Simulation summary

* Ir1 Pd1 Pt2 Si4 [Pm]: DFT-PBEsol formation energy -0.74 eV/atom
* Au1 In4 La12 Ni1 [P-62m]: PET-OMat-S (machine-learned potential) bulk modulus 36 GPa
* Al3 Ga2 In1 N6 [P3m1], -0.75% (0001) biaxial strain: DFT-PBEsol (remark: doubtful) static dielectric constant 10.0
* Pb4 Se3 Sn1 Te2 [I4mm]: PET-OMAD-S (machine-learned potential) formation energy -0.43 eV/atom
* Bi2 Cd1 O6 [P-31m]: MACE-MPA-0 (machine-learned potential) volume 14.8 Å³/atom; vs measured: Bi2 Cd1 O6 (P321): volume 13.93 Å³/atom (diffraction)
* Ag1 O2 Rb5 Te1 [P4/mmm]: MACE-MPA-0 (machine-learned potential) lowest optical phonon at the zone centre (negative if imaginary) 40.77 cm⁻¹
* Fe1 Mn5 [P4/mmm], in the unit cell of FeNi5: DFT-PBEsol (remark: doubtful) net magnetic moment 0.06 μB/atom
* C30H18 [P2_1/c], pressure: 6 GPa: HSE06+D3 theoretical smallest direct gap 2.855 eV
* Hf2 Ta3 W3 [Immm], in the unit cell of Ta3Nb2W3: HISS theoretical band gap 0.00 eV
* Ga1 Pd2 Sc3 Sn3 [P-6]: MACE-MPA-0 (machine-learned potential) formation energy -0.72 eV/atom
* Cu1 Dy2 Ga1 [P4/mmm], -0.75% [001] uniaxial strain: HISS (remark: not the ground state) density of states within about 0.2 eV of the Fermi level 0.470 states/eV per atom, spin polarisation near the Fermi level 10.60 %, largest spin moment on one atom 5.080 μB
* Ag6 Au2 In1 [Immm]: MACE-MPA-0 (machine-learned potential) formation energy -0.07 eV/atom
* S1 Sc1 Se1 [P-1]: DFT (r2SCAN) volume 21.4 Å³/atom
* Pt7 W1 [Fm-3m]: LAK (remark: doubtful: it includes the strain energy of another functional's geometry) formation energy -0.01 eV/atom
* Fe1 Ir1 Mg1 [Imma], up-up-down-down antiferromagnetic order: BEEF-vdW net magnetic moment 0.00 μB/atom
* Al1 Ti1 W6 [R-3m]: DFT (r2SCAN) elastic constant C33 430.5 GPa, elastic constant C44 81.88 GPa, Poisson's ratio (Hill average) 0.337, longitudinal speed of sound in a polycrystal 4.971 km/s, transverse speed of sound in a polycrystal 2.463 km/s, elastic Debye temperature 328.8 K
* In1 Mn1 Rh2 [P4/mmm], -2% (001) biaxial strain: DFT (r2SCAN) net magnetic moment 1.15 μB/atom
* Rh1 Ta5 [Cmmm], +1% [100] uniaxial strain: DFT (r2SCAN) longest distance from Ta to its first shell of neighbours 3.309 Å, mean transverse strain -0.379 %
* Si2H6Zn [P21/c]: HSE06+D3 (remark: doubtful) hole mass (harmonic mean over directions) 1.497 m_e
* YLuAl2O6 [P4/mmm], on the lattice of LaLuAl2O6: hybrid DFT (HSE06) mean distance to the nearest neighbour 2.010 Å, mean distance from the Y site to its 12 nearest neighbours 2.630 Å
* Au1 Hg3 Sr2 [Imm2]: DFT-PBEsol volume 26.9 Å³/atom
* Ir3 Si2 [P-3m1], -2% (0001) biaxial strain: DFT (r2SCAN) theoretical band gap 0.00 eV
* Ba2 Cu1 Pt1 Sb2 [P-6m2], -3% (0001) biaxial strain: DFT-PBEsol volume 27.6 Å³/atom
* Tl4CdHgSi2S8 [P-42m]: DFT-PBEsol (remark: without LO-TO splitting) highest zone-center phonon frequency 485 cm-1